Ta1 Zr2 (P6/mmm, hexagonal) by PBEsol (remark: without LO-TO splitting) -> highest Γ-point phonon frequency 184 cm⁻¹
Ti3MoIr2 (Cmmm), -1% biaxial strain in the (001) plane by HSE06 (remark: without LO-TO splitting) -> highest Γ-point phonon frequency 315 cm⁻¹
Co2 Sb2 V1 W1 (P-4m2, tetragonal) by r²SCAN (remark: without LO-TO splitting) -> highest Γ-point phonon frequency 278 cm⁻¹
In1 S1 Se1 (P2₁/c, monoclinic) by PET-OMat-S (machine-learned potential) (remark: without LO-TO splitting) -> highest Γ-point phonon frequency 317 cm⁻¹
Al4 As3 In1 N2 (I-4m2, tetragonal), at the lattice parameters of GaAl₄N₂As₃ by r²SCAN (remark: without LO-TO splitting) -> highest Γ-point phonon frequency 571 cm⁻¹
Nb2 Ni1 (I4/mcm, tetragonal) by PBEsol (remark: without LO-TO splitting) -> highest Γ-point phonon frequency 318 cm⁻¹
Hf2 O6 Ti1 (P-31m, trigonal) by WC (remark: without LO-TO splitting) -> highest Γ-point phonon frequency 745 cm⁻¹
Ba2 O1 Rb1 Sb1 (P4/mmm, tetragonal) by PBEsol (remark: without LO-TO splitting) -> highest Γ-point phonon frequency 284 cm⁻¹
Cu1 Sn1 Y1 (P6₃mc, hexagonal) by PBEsol (remark: without LO-TO splitting) -> highest Γ-point phonon frequency 196 cm⁻¹
Au2 Sn1 Sr1 (R-3m, rhombohedral) by HSE06 (remark: without LO-TO splitting) -> highest Γ-point phonon frequency 137 cm⁻¹
Hf1 Si1 Ti1 (Ima2, orthorhombic) by PET-OMat-S (machine-learned potential) (remark: without LO-TO splitting) -> highest Γ-point phonon frequency 378 cm⁻¹
Au1 B2 Hf2 (Cmmm, orthorhombic) by PET-OMAD-S (machine-learned potential) (remark: without LO-TO splitting) -> highest Γ-point phonon frequency 854 cm⁻¹
Fe1 Mn1 Zn4 (P4/mmm, tetragonal) by HSE06 (remark: doubtful; without LO-TO splitting) -> highest Γ-point phonon frequency 219 cm⁻¹
Sc4S (R-3m), at 1 GPa by PBEsol (remark: without LO-TO splitting) -> highest Γ-point phonon frequency 367 cm⁻¹
Ba2 O6 Sb1 Tl1 (I4/m, tetragonal), at p = 8 GPa by r²SCAN (remark: without LO-TO splitting) -> highest Γ-point phonon frequency 766 cm⁻¹
Cl6 S1 Tl2 (Immm, orthorhombic) by PET-MAD-S 1.6 (machine-learned potential) (remark: without LO-TO splitting) -> highest Γ-point phonon frequency 356 cm⁻¹
Sn2GeSe6 (R-3) by rVV10 (remark: without LO-TO splitting) -> highest Γ-point phonon frequency 230 cm⁻¹
half-Heusler ScPdSb by PET-OMat-S (machine-learned potential) (remark: without LO-TO splitting) -> highest Γ-point phonon frequency 210 cm⁻¹
Ca1 Mn1 Pt1 Si2 (I-4m2, tetragonal) by PBEsol (remark: without LO-TO splitting) -> highest Γ-point phonon frequency 375 cm⁻¹
B1 Pt1 Rh2 Sc1 (P4/mmm, tetragonal) by HSE06 (remark: without LO-TO splitting) -> highest Γ-point phonon frequency 624 cm⁻¹
CuSnBi (P63mc), at 2 GPa by PBEsol (remark: without LO-TO splitting) -> highest Γ-point phonon frequency 181 cm⁻¹
Ag1 Ga1 O2 (I-42d, tetragonal) by PBEsol (remark: without LO-TO splitting) -> highest Γ-point phonon frequency 716 cm⁻¹; vs experiment: Ag1 Ga1 O2 (3-layer polytype, R-3m): highest zone-centre phonon 674 cm⁻¹ (powder, Raman)
Ca1 Cl1 N1 Sr1 (R-3m, rhombohedral) by PET-OMAD-S+D3(BJ) (machine-learned potential) (remark: without LO-TO splitting) -> highest Γ-point phonon frequency 507 cm⁻¹
Au1 Cl2 I1 K1 Rb3 (Pm, monoclinic) by r²SCAN (remark: without LO-TO splitting) -> highest Γ-point phonon frequency 131 cm⁻¹